First-principles data

Cs₃Ge₉Si₁₄ [Pm-3, no. 200] by DFT (r2SCAN) => mean atomic volume 22.7 Å3/atom
Ni₁₆Pt₁₆Ge₆Si₂₄BAs [P1, no. 1] by DFT (r2SCAN) => mean atomic volume 13.8 Å3/atom
Ca₂AgAsSe [P6₃/mmc, no. 194] by hybrid DFT (HSE06) => mean atomic volume 24.4 Å3/atom
HfTi₄N₅ [P6₃/mmc, no. 194] by DFT (r2SCAN) => mean atomic volume 9.9 Å3/atom
Ti11VSi6 [P-31m] by DFT (r2SCAN) => mean atomic volume 14.8 Å3/atom
LaTe3 [Cmcm] by r²SCAN+D4 => mean atomic volume 32.6 Å3/atom
B₂AsP [P-4m2, no. 115] by hybrid DFT (HSE06) => mean atomic volume 12.5 Å3/atom
NiPtBe2 [Fm-3m] by DFT (r2SCAN) => mean atomic volume 10.1 Å3/atom
SrTh₂GeBiSb [P3m1, no. 156] by r²SCAN+rVV10 => mean atomic volume 32.8 Å3/atom
Li7O2Cl3 [I4/mmm] by r²SCAN+rVV10 => mean atomic volume 12.3 Å3/atom
LiAlHf₂N₄ [Pc, no. 7] by DFT (r2SCAN) => mean atomic volume 11.7 Å3/atom
PdAs₂ [Pa-3, no. 205] by DFT (r2SCAN) => mean atomic volume 18.3 Å3/atom; vs experimental value: volume 17.81 Å³/atom (diffraction)